With optB88-vdW, we obtain for SnGe2SiTe8 (P-4) (remark: doubtful: it relaxed to a cell whose proportions differ from the given one's by over 8%) a theoretical band gap of 0.23 eV.
With DFT (PBEsol), we obtain for BaSrAl2Ga2O8 (P-3) a static εr of 21.3.
With PET-OMAD-S (machine-learned potential), we obtain for MgO (Fm-3m) (+0.8% uniaxial strain along [110]) an energy relative to the unstrained structure of 0.578 meV atom⁻¹ and a σ (uniaxial, tension positive) of 2.456 GPa.
Calculations on 4H-ZnS (+2% uniaxial deformation along [11-20], cell otherwise fixed) with DFT (PBEsol) (remark: without LO-TO splitting) yield a highest phonon wavenumber at q = 0 (without LO–TO splitting) of 330 1/cm. In the lab, unstrained ZnS (F-43m) shows a highest zone-centre phonon of 277.5 cm⁻¹ (16 K, Raman scattering).
With MS1, we obtain for BaFe2C2 (I4/mmm) a theoretical band gap of 0.00 eV.
Calculations on InGaAl4P2As4 (Cm) (biaxially strained by +2% in the (100) plane) with HSE06 hybrid DFT yield a theoretical band gap of 2.04 eV.
With DFT (PBEsol), we obtain for LaScSbTe (R3m) a bulk modulus B of 64 GPa.
With r2SCAN meta-GGA, we obtain for Mg3Zn2Sn (P4/mmm) (remark: doubtful) an electronic DOS in a window of about ±0.4 eV centered on the Fermi energy of 0.313 states/eV per atom.
Calculations on IrPtCu (P4/nmm) with r2SCAN-L yield an electronic DOS in a window of about ±0.2 eV centered on the Fermi energy of 0.681 states/eV per atom.
With HSE06 hybrid DFT, we obtain for BaNi (P63/mmc) a V/N of 27.4 Å^3/atom.
With DFT (PBEsol), we obtain for Ti3W3Au2 (R32) (remark: doubtful) a ρph(300 K) in the ab plane of 155.6 μΩ·cm, a phonon resistivity ρph parallel to c at T = 300 K of 136.9 μΩ·cm, an electron-phonon mass enhancement parameter λ of 1.119 and a conduction-electron mean free path at 300 K of 1.239 nm.
Calculations on Sc6CoPtCu4 (C2/m) with r2SCAN meta-GGA yield a ΔHf of -0.46 eV atom⁻¹.
Calculations on LaPd2Al (Pmmn) with DFT (PBEsol) yield a minimum optical phonon frequency ω_min at the Γ point (imaginary modes negative) of 71.43 1/cm, an electron-phonon mass enhancement parameter λ of 0.333 and a conduction-electron mean free path at 300 K of 7.272 nm.
Calculations on CsKSb2O4 (C2) with r2SCAN+rVV10 (remark: doubtful: it includes the strain energy of another functional's geometry) yield a ΔHf of -1.70 eV atom⁻¹.
With rVV10, we obtain for In3GaSe4 (R3m) a ΔHf of -0.48 eV atom⁻¹.
Calculations on Al2In2PAsSb2 (Fmm2) (-1% uniaxial strain along [100]) with r2SCAN+D3(BJ) yield a theoretical band gap of 0.54 eV.